Computed values

| formula | space group | system | experiment | method | remark | result |
|---|---|---|---|---|---|---|
| Sr8BiSb2AsBr4 | Pm | - | - | r2SCAN meta-GGA | - | cell volume per atom 36.4 Å³/atom |
| Pb2CdSnTe4 | P4mm | Bi_Te defect (next to 1 Cd, 1 Pb and 4 Sn), 1-in-16 replacement | - | DFT-LDA | - | substitution energy E_sub 0.92 eV |
| monoclinic Pt3Si | - | Ag_Pt defect (site 2 of 3), 1-in-24 replacement | - | optPBE-vdW | doubtful: it includes the strain energy of another functional's geometry | substitution energy E_sub 0.93 eV |
| 12H-cadmium diiodide | P-3m1 | 2D form, 3-layer-thick film | CdI2 (P63mc): smallest direct gap = 3.8 eV (at an unstated temperature, by optical reflectivity, on a single crystal) | HSE06+D3 | - | computed smallest valence-to-conduction band gap at the same k-point 3.506 eV |